Calculated properties

With GGA-PBEsol, we obtain for vanadium aluminum carbide (V5AlC2) (P-6m2, #187) an average volume per atom of 11.5 Å3/atom.
As measured, unstrained Mo2S3 (P21/m) has a volume of 16.48 Å³/atom (diffraction). With GGA-PBEsol, we obtain for Mo2S3 (molybdenum sesquisulfide) (P21/m, #11) (+1% strain applied along the [010] axis) an average volume per atom of 16.0 Å3/atom.
Calculations on Sb4Te3 (R-3m, #166) (-1.5% strain applied along the [11-20] axis) with DFT-LDA yield an average volume per atom of 30.7 Å3/atom.
With MS2, we obtain for thorium rhodium arsenide (ThRhAs) (F-43m, #216) an average volume per atom of 22.3 Å3/atom.